vdW-DF-C09 gives trigonal BaSi2 [P-3m1] (-0.8% uniaxial strain along [11-20]) a density of states within about 0.2 eV of the Fermi level of 0.325 states/eV per atom, a mean Fermi velocity of 5.853 10⁵ m/s, an energy relative to the unstrained cell of 0.386 meV/atom and a uniaxial stress, positive in tension of -0.692 GPa.

WC gives Sc5SeS4 [No. 166] a theoretical band gap of 0.00 eV.

HSE predicts that lead pyrotantalate [No. 12] has a volume of 18.2 Å³/atom.

GGA-PBEsol gives Ca4MgCdP2As2 [Cm] (+0.5% biaxial strain in the (001) plane) a volume of 24.1 Å³/atom.

PET-MAD-S 1.6 (machine-learned potential) predicts that Mg6Si2NF [No. 225] has a formation energy of -0.77 eV/atom.

PET-OMat-S (machine-learned potential) gives In2GaP2As [No. 71] (at 20 GPa) a volume of 17.2 Å³/atom.

GGA-PBEsol gives the Pd-Ni-Sn compound Pd6NiSn [No. 123] a volume of 14.6 Å³/atom.

HSE predicts that the potassium sodium manganese hydride KNaMnH6 [No. 131] has a theoretical band gap of 3.86 eV.

GGA-PBEsol gives Pd8SeS [P-4] (-0.8% uniaxial strain along [100]) a volume of 14.9 Å³/atom.

HSE predicts that the Lu-Pd-Al compound LuPdAl [No. 62] (+3% uniaxial strain along [001]) has a density of states within about 0.4 eV of the Fermi level of 0.351 states/eV per atom, an energy relative to the unstrained cell of 3.852 meV/atom and a uniaxial stress, positive in tension of 2.171 GPa.

r²SCAN predicts that Ba2Au4Zn3Ga [P-4m2] (+4.5% biaxial strain in the (001) plane) has a volume of 23.6 Å³/atom.

GW (G0W0 from HSE06) gives PbZrSi2O7 [C2] a theoretical band gap of 5.88 eV.

HISS predicts that the Sr-Mg-Cd compound SrMg2Cd2 [No. 139] has a volume of 28.1 Å³/atom.

r²SCAN gives Li2CuSbS4 [No. 7] (-1% biaxial strain in the (001) plane) an onset of strong absorption (10 per μm) of 1.747 eV, a reflectance at 589 nm of 23.83 %, a refractive index at 589 nm of 2.382, an extinction coefficient at 589 nm of 1.034, a refractive index at 193 nm of 2.472 and an extinction coefficient at 193 nm of 1.759.

GGA-PBEsol predicts that Pt7Ni [Fm-3m] (-2% uniaxial strain along [111]) has a volume of 14.5 Å³/atom.

PET-OMat-S (machine-learned potential) predicts that the Ti-Nb-Co compound Ti2Nb3Co5 [No. 123] has a bulk modulus of 182 GPa.

HSE predicts that CuFeBr2I2 [No. 1] (+2% biaxial strain in the (001) plane, other dimensions held) has a net magnetic moment of 0.00 μB/atom.

r²SCAN gives the rubidium potassium copper phosphide RbK2Cu3P2 [No. 166] (remark: doubtful) a mean electron effective mass of 0.41 m_e.

revTPSS predicts that the molybdenum palladium nickel germanide MoPdNi2Ge2 [No. 99] (remark: doubtful: it includes the strain energy of another functional's geometry) has a formation energy of -0.32 eV/atom.

r²SCAN predicts that the Y-Co-In compound YCoIn5 [No. 123] (+0.8% uniaxial strain along [001]) has a lattice constant a of 4.540 Å, a lattice constant c of 7.514 Å, a density of 7.741 g/cm³, a mean distance to the nearest neighbour of 2.838 Å, a shortest distance from Y to its first shell of neighbours of 3.210 Å and a longest distance from Y to its first shell of neighbours of 3.243 Å. In the lab, unstrained YCoIn5 (P4/mmm) shows a = 4.551, c = 7.433 Å.

r²SCAN gives Bi2YS4Cl [No. 12] (at 1 GPa) a longest distance from S to its first shell of neighbours of 2.741 Å and a change in volume of -2.544 %.

r²SCAN gives the barium lanthanum tantalum oxide Ba2LaTaO6 [No. 148] (+0.75% uniaxial strain along [1-100]) an energy relative to the unstrained cell of -0.464 meV/atom and a uniaxial stress, positive in tension of 0.566 GPa.

TASK gives zinc telluride [No. 164] a theoretical smallest direct gap of 1.860 eV. In the lab, ZnTe (sphalerite, F-43m) shows a band gap of 2.25 eV (at Γ).

r²SCAN gives AgSeO3 [No. 11] (remark: without LO-TO splitting) a highest zone-center phonon frequency of 809 cm-1.